Calculations on tetragonal LaB₂C₂ (space group P4/mbm) (ε_biax = +1% in the (001) plane) with GGA-PBE yield a relative change in the (001) interplanar spacing of -0.458 %.

Calculations on VReS3Te (space group P3m1) with vdW-DF2 (remark: doubtful: it includes the strain energy of another functional's geometry) yield an E_form of -0.38 eV per atom.

Calculations on trigonal indium aluminum phosphide (In₂AlP₃) (space group P3m1) (ε_biax = +1% in the (11-20) plane) with GGA-PBE yield an elastic strain energy of 2.022 meV/atom and an average in-plane stress (σ_xx + σ_yy)/2 (tensile > 0) of 1.328 GPa.

Calculations on Mg2ZnO3 (space group I4/mmm) (+1.5% shear strain between [001] and [110]) with GGA-PBEsol yield a static relative permittivity of 13.7.

Calculations on cubic Ba₃NP (space group Pm-3m) with GGA-PBE (remark: doubtful: the gap is so narrow that the bands may be crossed or inverted) yield a calculated lowest direct bandgap of 0.041 eV.

Calculations on cinnabar-type CdTe (space group P3121) (-1.5% biaxial strain in the (0001) plane) with GGA-PBE yield an atomic volume of 31.4 Å³ per atom. As measured, unstrained CdTe (F-43m) has a volume of 34.01 Å³/atom (diffraction).

Calculations on CaZnO2 (space group P-4m2) (-0.75% biaxial strain in the (001) plane) with rigid-ion Morse (force field) (remark: doubtful: it relaxed to a cell whose proportions differ from the given one's by over 8%; without LO-TO splitting) yield a highest phonon wavenumber at q = 0 (without LO–TO splitting) of 605 1/cm.

With GGA-PBE, we obtain for trigonal ordered W₀.₇₅Mo₀.₂₅B₂ (space group P3m1) (uniaxial strain ε = +1.6% along [0001]) an atomic volume of 9.3 Å³ per atom.

Calculations on Mg4TiN4 (space group P-43m) with HSEsol yield a calculated lowest direct bandgap of 3.841 eV.

Calculations on tetragonal GdFe₄Al₈ intermetallic (space group I4/mmm) (ε_biax = -1.6% in the (001) plane) with r²SCAN yield a calculated band gap of 0.00 eV.

Calculations on cubic InB₃P₄ (space group P-43m) with PET-OMAD-S (machine-learned potential) yield a bulk modulus K of 125 GPa.

With AM05, we obtain for γ-CuBr (space group F-43m) an electron effective mass m* of 0.13 m_0. In the lab, it shows an electron mass of 0.28 m_e (from exciton shifts and reduced mass 0.23, exciton band shift ratio).

With r²SCAN, we obtain for orthorhombic Co₂PtPd intermetallic (space group Pmmm) (non-spin-polarized) a mean density of states in a window of roughly ±0.4 eV centred on E_F of 2.083 states/eV per atom.

Calculations on rhombohedral lutetium indium gallium nitride (Lu₃InGaN₅) (space group R3m) with SevenNet-l3i5 (machine-learned potential) yield an atomic volume of 12.6 Å³ per atom.

With GGA-PBE, we obtain for C15 ZrV2 (space group Fd-3m) an atomic volume of 16.6 Å³ per atom. As measured, it has a volume of 17.09 Å³/atom (diffraction).

Calculations on hexagonal titanium molybdenum aluminum carbide (TiMoAlC) (space group P-6m2) with PET-OMAD-S (machine-learned potential) yield an E_form of -0.55 eV per atom.

Calculations on chalcopyrite CuAlS2 (space group I-42d) (+2% uniaxial strain along [001]) with GGA-PBE yield a mean transverse strain ε_trans of -0.764 %.

With GGA-PBEsol, we obtain for a sheet of gallium sulfide (GaS) (-1.5% in-plane biaxial strain) a calculated band gap of 2.70 eV.

With GGA-PBE, we obtain for monoclinic Ni₃CoGeSi₃ (space group Pm) (shear strain of +6.75% between the [100] and [010] directions) a mean density of states in a window of roughly ±0.2 eV centred on E_F of 0.279 states/eV per atom.

Calculations on cubic MnRb₂F₆ (ε_biax = -1.6% in the (111) plane) with GGA-PBEsol yield a net magnetization of 0.33 μ_B/atom.

With GGA-PBE, we obtain for tetragonal ordered SnZr₀.₅Ti₀.₅O₃ (space group P4mm) (remark: without LO-TO splitting) a highest phonon wavenumber at q = 0 (without LO–TO splitting) of 784 1/cm.

Calculations on rhombohedral InScB₂O₆ (space group R-3) (uniaxial strain ε = +2.4% along [1-100]) with GGA-PBEsol yield an atomic volume of 10.3 Å³ per atom.

With r²SCAN, we obtain for trigonal In₃P₂As (space group P3m1) a Debye temperature from elastic wave velocities of 282.9 K.

Calculations on tetragonal ordered Zr₀.₅Ti₀.₅Se₂ (space group P-4m2) with MACE-MPA-0 (machine-learned potential) yield an atomic volume of 22.7 Å³ per atom. In the lab, Zr0.5Ti0.5Se2 (P2/m) shows a volume of 23.13 Å³/atom (diffraction).